At the GGA-PBE level, CuZrSiAs (P4/nmm, No. 129) shows an a of 3.675 angstrom, a cell length c of 9.688 angstrom, a ρ_calc of 6.544 g/cm³, a mean distance to the closest neighbouring atom of 2.607 angstrom and a shortest interatomic distance d_min of 2.529 angstrom. Measurements on it find a = 3.674, c = 9.571 Å (CuZrSiAs type). At the HSE06@PBE level, the (11-20) surface of InGaP2 (P3m1) (6.0 Å film) shows a computed lowest direct bandgap of 2.115 eV. Measurements on bulk InGaP2 (alloy, F-43m) find a band gap of 1.9 eV (295 K). According to PBE+D3, CuLiCl2 (P3m1, No. 156) has a computed band-gap energy of 1.43 eV. At the SevenNet-l3i5 (machine-learned potential) level, the (001) InCuAu surface (Cmcm, No. 63) (6.8 Å film) shows a surface energy per unit area of 0.76 J/m^2. At the r²SCAN level, ZnMgO2 (P-4m2, No. 115) shows a modulus of rigidity (Hill average) of 45.89 GPa, an E_Hill of 123.8 GPa and a ZnO–MgO mixing energy (F-43m endmembers as reference) of -10.90 meV atom⁻¹. At the MACE-MPA-0+D3(BJ) (machine-learned potential) level, HfZr2TiS6O2 (C2) shows a volume per atom of 21.7 A^3/atom. At the LDA level, the (001) W3GeSi5 surface (C2, No. 5) (6.6 Å film) shows a work function φ of 4.59 eV. At the SCAN level, AlBPN (Pmc21, No. 26) shows a directionally averaged hole effective mass (harmonic mean) of 0.380 mₑ. According to GGA-PBEsol, the point defect B_C in Si3C (P3m1, No. 156) (1 in 9) has an a of 3.380 angstrom, a cell length c of 5.917 angstrom, an average distance from the dopant site to its 4 nearest neighbors of 2.045 angstrom and a volume change per atom of 0.956 %. According to SevenNet-l3i5 (machine-learned potential), HgCdSTe (P3m1, No. 156) has a modulus of rigidity (Hill average) of 10.48 GPa, an E_Hill of 28.73 GPa, a C11 of 50.86 GPa, a C12 of 33.03 GPa, a C13 of 26.02 GPa and a C33 of 62.01 GPa. According to PBE0@PBE, the (10-10) wurtzite AlP surface (P63mc, No. 186) (6.7 Å film) has a computed lowest direct bandgap of 3.602 eV. Measurements on bulk AlP (F-43m) find a smallest direct gap of 3.56 eV (300 K). According to r²SCAN, the (110) surface of In (Im-3m) (15.8 Å film) has a work function φ of 3.99 eV. When In (I4/mmm) is measured, the work function is 4.09 eV (polycrystal, photoelectric effect). At the PW91 level, In substituting for Zn in Mg2Cu3Zn (R-3m) (1 in 4) (remark: doubtful) shows an electronic DOS in a window of about ±0.4 eV centered on the Fermi energy of 0.376 states/eV per atom. At the GGA-PBEsol level, the (100) C54-TiSi2 surface (3.6 Å film) shows a work function φ of 3.95 eV. Experimentally, TiSi2 (Fddd) has a work function of 4.1 eV. According to GGA-PBEsol, the neutral point defect V_Ga in Ga2Li3 (R-3m, No. 166) (35-atom cell) has an average outward displacement of the defect's nearest neighbors of -0.154 angstrom and a maximum host-atom displacement of 2.219 angstrom. According to GGA-PBE, the (100) Ni2Ti2GeSi surface (Pmn21, No. 31) (3.6 Å film) (remark: doubtful: it includes the strain energy of another functional's geometry) has a surface energy per unit area of 2.09 J/m^2. According to LDA, the point defect Bi_Se (site 1 of 4) in MoTaSe4 (P-3m1, No. 164) (4.17% Bi) (remark: doubtful: the average over energy may be far from the value at the Fermi level itself, and can even change the other way) has an electronic DOS in a window of about ±0.4 eV centered on the Fermi energy of 0.375 states/eV per atom. At the PET-OMAD-S (machine-learned potential) level, Mo2Ta2CN3 (P3m1, No. 156) shows a modulus of rigidity (Hill average) of 189.3 GPa, an E_Hill of 475.5 GPa, a C11 of 530.2 GPa, a C12 of 198.4 GPa, a C13 of 202.2 GPa and a C33 of 673.9 GPa. At the HSE06@PBE level, the (11-20) surface of ZnSiCS (R3m) (9.9 Å film) shows a CBM depth below vacuum of 3.61 eV. At the GGA-PBEsol level, the neutral point defect V_Ga (site 4 of 4) in AlGa2As3 (P1, No. 1) (24-atom cell) (remark: doubtful) shows a net magnetic moment of the simulation cell (spin only) of 0.163 Bohr magnetons and a maximum local spin moment of 0.029 Bohr magnetons. According to GGA-PBEsol, the neutral point defect V_Sr (8-fold site) in SnSr2S4 (Ama2, No. 40) (28-atom cell, from the pure elements) has a ΔE_f of 7.27 eV. At the GGA-PBEsol level, Al4PN3 (P-43m) shows a longitudinal sound speed in the polycrystalline material of 9.452 km s⁻¹, a speed of sound (shear waves, polycrystal) of 5.279 km s⁻¹ and a θ_D from the mean sound velocity of 751.4 K. At the GGA-PBEsol level, Ru substituting for Ir in IrCo3GeSi3 (R3) (1 in 4) (remark: doubtful) shows a net magnetic moment of the simulation cell (spin only) of 0.111 Bohr magnetons and a maximum local spin moment of 0.014 Bohr magnetons. At the rev-vdW-DF2 level, the point defect Cr_W in MoWS2Te2 (P-6m2, No. 187) (1 in 4) shows an a of 3.327 angstrom, a cell length c of 13.22 angstrom, an average distance from the dopant site to its 6 nearest neighbors of 2.387 angstrom and a volume change per atom of -1.100 %. According to GGA-PBEsol, the (110) surface of B2 MnPd (Pm-3m) (17.4 Å film) (remark: not the ground state) has a magnetic moment of 2.22 Bohr magnetons per atom. At the GGA-PBEsol level, the (100) double perovskite WMgSr2O6 surface (I4/m, No. 87) (8.3 Å film) shows a CBM depth below vacuum of 3.57 eV. According to LDA, HfSSe (P3m1, No. 156) has a computed band-gap energy of 0.46 eV. At the GGA-PBEsol level, a (010)-oriented film of Al2Ti (about 12 Å thick, with Ni for the outermost Al) shows a work function φ of 3.78 eV. According to GGA-PBEsol, the neutral point defect V_Cu in Al4CuPt3 (R3, No. 146) (32-atom cell, from the pure elements) has a ΔE_f of 0.26 eV. At the r²SCAN level, the point defect Au_Zn in Zn3CdS3Se (R3m, No. 160) (8.33% Au) shows an a of 7.909 angstrom, a cell length c of 9.662 angstrom, an average distance from the dopant site to its 4 nearest neighbors of 2.505 angstrom and a volume change per atom of 0.624 %. At the GGA-PBEsol level, the (110) surface of NaBi (P4/mmm) (9.6 Å film) shows a surface energy per unit area of 0.32 J/m^2. According to r²SCAN, the point defect C_N (next to 4 Sc and 2 Y) in Sc3Y2N5 (Immm, No. 71) (20% C) has an a of 3.304 angstrom, a b of 4.727 angstrom, a cell length c of 16.73 angstrom, an average distance from the dopant site to its 6 nearest neighbors of 2.379 angstrom and a volume change per atom of 2.394 %.